HSE06 predicts that BaS<sub>2</sub> [No. 140] has a calculated band gap E<sub>g</sub> of 2.37 eV. Measurements on BaS2 (C2/c) find a band gap of 2.7 eV (film, 295 K, optical transmission).
r2SCAN+D4 gives Hg<sub>3</sub>RhSe<sub>2</sub>F<sub>5</sub> [No. 12] an E<sub>form</sub> of -1.22 eV/atom.
r2SCAN+rVV10 predicts that Rb3Na5Ti4O12 [Cm] has a mass density of 3.65 g cm⁻³, an E<sub>compound</sub> − E<sub>competing</sub> phases of 20 meV atom⁻¹ and a cohesive energy of the solid of 5.27 eV/atom.
HSE06 gives LiBiTe<sub>2</sub> [No. 166] a calculated smallest valence-to-conduction band separation at the same k-point of 1.60 eV.
a learned potential, quasi-harmonic to first order, on a structure that the potential relaxed and DFT didn't gives MgRh<sub>5</sub>Hg<sub>2</sub>B<sub>2</sub> [No. 127] an average linear thermal expansion coefficient at 300 K (machine-learning potential) of 11.9 ppm/°C, a linear thermal expansivity α averaged over 300–1000 K with a machine-learned force field of 12.6 ppm/°C, a MLIP-predicted mode-averaged Gruneisen parameter at T = 300 K of 2.18, a constant-volume temperature derivative of pressure at 300 K from a machine-learned force field of 6.02 MPa/K, a linear thermal expansion coefficient along the a axis at 300 K from a machine-learning potential of 12.6 ppm/°C and a MLIP-predicted axial thermal expansion coefficient α<sub>b</sub> at 300 K of 12.6 ppm/°C.
r²SCAN gives La<sub>3</sub>AlP [No. 63] an E<sub>form</sub> of -0.83 eV/atom.
isotropic Eliashberg theory in PBEsol gives pyrite-type RhSe<sub>2</sub> [No. 205] an isotropic Migdal–Eliashberg critical temperature of 9.6 K. Experimentally, it has a superconducting temperature of 6 K (C2).
PBEsol predicts that SrCuSi [No. 187] has a cell volume per atom of 21.9 Å3/atom.
r²SCAN gives Th<sub>2</sub>AsO<sub>3</sub> [No. 12] a mass density of 9.61 g cm⁻³, an E<sub>compound</sub> − E<sub>competing</sub> phases of 31 meV atom⁻¹ and a cohesive energy of the solid of 7.30 eV/atom.
r2SCAN's harmonic phonons, and in part a learned potential's expansion of a structure that it relaxed and DFT didn't gives ZnInGaSe<sub>4</sub> [No. 82] a band-gap ZPR with r2SCAN phonons of -77 meV, a ΔE<sub>g</sub>(300 K) vs. the clamped-nuclei gap (r²SCAN phonons) of -204 meV and a temperature derivative of the energy gap at T ≈ 300 K, with r²SCAN phonons of -0.565 meV/K.
HSE06 gives orthorhombic Sb<sub>2</sub>S<sub>3</sub> a calculated band gap E<sub>g</sub> of 1.69 eV. Experiment gives Sb2S3 (Pnma) a band gap of 1.7 eV (0 K).
r²SCAN predicts that LaSn<sub>2</sub>Bi [No. 123] has a net magnetic moment μ of 0.00 Bohr magnetons per atom.